r2SCAN gives Bi3TaO7 (P-1) an enthalpy of formation of -1.92 eV atom⁻¹.
Experimentally, HfS3 (P21/m) has a density of 5.7 g/cm³. r²SCAN+D4 gives HfS3 (P2_1/m, No. 11) a ρ of 5.52 g/cm³ and a formation energy with respect to competing phases of -32 meV atom⁻¹.
PBE predicts that Na2LiAs (P63/mmc) has an atomic volume of 22.0 Å3/atom.
r²SCAN+rVV10 predicts that chalcopyrite-type CuPN2 has an atomic volume of 9.5 Å3/atom.
r2SCAN predicts that TlNiO3 (R3, No. 146) has a ρ of 9.61 g/cm³ and an E_coh per atom of 3.93 eV atom⁻¹.
HSE06+D3 gives CrGa (Fd-3m, No. 227) a ρ of 6.87 g/cm³.
vdW-DF-cx predicts that TlSmS2 (R-3m) has an enthalpy of formation of -1.52 eV atom⁻¹.
r2SCAN predicts that Th3UO8 (R-3m) has an atomic volume of 14.4 Å3/atom.
r2SCAN gives AlB12C2 (Cm) a largest atomic magnetic moment of 0.20 μ_B, a magnetisation μ_0M of 0.00 T and an energy of the lowest non-ferromagnetic order relative to the ferromagnetic state of -48 meV per magnetic atom.
r²SCAN+rVV10 predicts that orthorhombic RbClO4 has a computed E_g of 6.69 eV.
r²SCAN+rVV10 predicts that La3Bi5Se12 (Cm, No. 8) has a net magnetic moment μ of 0.00 μB/atom.
r²SCAN+rVV10 gives TlAu2I3 (P-42_1m, No. 113) a net magnetic moment μ of 0.00 μB/atom.
r2SCAN gives Co2PdPt2 (I4mm) an atomic volume of 13.7 Å3/atom.
r²SCAN+rVV10 predicts that Ag2PbO2 (C2/c, No. 15) has a ρ of 8.85 g/cm³, a formation energy with respect to competing phases of 1 meV atom⁻¹ and an E_coh per atom of 3.67 eV atom⁻¹.
In the lab, LaVO4 (P21/c) shows a volume of 13.91 Å³/atom (diffraction). r2SCAN gives LaVO4 (I4_1/a, No. 88) (spin-paired calculation) an atomic volume of 13.5 Å3/atom.
r²SCAN+rVV10 gives Cs2PbI2Cl2 (I4/mmm) a ρ of 4.42 g/cm³, a formation energy with respect to competing phases of -7 meV atom⁻¹ and an E_coh per atom of 3.14 eV atom⁻¹.
r²SCAN+rVV10 gives Ra2CaBr6 (P2_1/c, No. 14) a net magnetic moment μ of 0.00 μB/atom.
PBE predicts that CsY2Au2 (I4/mmm) has a net magnetic moment μ of 0.00 μB/atom.
r2SCAN gives MnIr(CN)3 (Cmcm) a ρ of 4.72 g/cm³, an E_coh per atom of 5.90 eV atom⁻¹ and a density of states at the Fermi level of 0.093 per eV per atom.
r²SCAN+rVV10 gives Ca2ThI6 (P3m1, No. 156) an enthalpy of formation of -1.61 eV atom⁻¹.
r²SCAN+D4 predicts that NO3Cl (Cmc2_1, No. 36) has an atomic volume of 16.0 Å3/atom.
PBEsol gives LiAgCu2Se2 (P4/nmm, No. 129) an atomic volume of 16.2 Å3/atom.
Experiment gives BaZrO3 (Pm-3m) a smallest direct gap of 4.89 eV (cubic perovskite, UV-visible transmittance) and a density of 6.26 g/cm³ (cubic, theoretical (X-ray) density). HSE06 gives cubic BaZrO3 a computed direct gap E_g^dir of 4.98 eV, a ρ of 6.23 g/cm³ and a formation energy with respect to competing phases of -48 meV atom⁻¹.
r2SCAN predicts that AuAlS2 (P6_3/mmc, No. 194) has an enthalpy of formation of -0.86 eV atom⁻¹.
r2SCAN predicts that Sc4C3 (I-43d, No. 220) has a ρ of 3.84 g/cm³, a formation energy with respect to competing phases of -56 meV atom⁻¹ and an E_coh per atom of 6.21 eV atom⁻¹.
r2SCAN predicts that Pd(BF4)F3 (P2/c, No. 13) has an energy cost of F2 loss of 1.76 eV per molecule and a mass of F2 liberated in step 1 per unit mass of starting material of 7.6 %.
r2SCAN predicts that Ti4C3S (P3m1, No. 156) (spin-paired calculation) has an enthalpy of formation of -1.17 eV atom⁻¹.
BEEF-vdW gives Ti5As6 (P-31m, No. 162) (compare: mixture) an energy of formation ΔE_f at the BEEF-vdW level of -0.731 eV atom⁻¹, a Bayesian error estimate for the energy of formation (BEEF-vdW) of 0.143 eV atom⁻¹, a spread in the energy relative to the mixture of competing phases of 43 meV atom⁻¹ and an ensemble probability of stability against decomposition into its competing phases of 12 %.
PBE predicts that K3WP3 (C2/m, No. 12) has an atomic volume of 31.7 Å3/atom.
In experiments on NaMnO2 (C2/m), the ordered moment is 2.92 μB (for Mn, neutron powder diffraction). r²SCAN+U gives NaMnO2 (I41/amd) a largest atomic magnetic moment of 3.34 μ_B, a magnetisation μ_0M of 0.00 T, an abs(P(E_F)) of 0.0 % and an energy of the lowest non-ferromagnetic order relative to the ferromagnetic state of -17 meV per magnetic atom.
r²SCAN+U+rVV10 predicts that Ag2CuV2F14 (P21) has an enthalpy of formation of -2.32 eV atom⁻¹.
r²SCAN+rVV10 gives ReNF3 (I-4, No. 82) a ρ of 6.05 g/cm³ and an E_coh per atom of 4.83 eV atom⁻¹.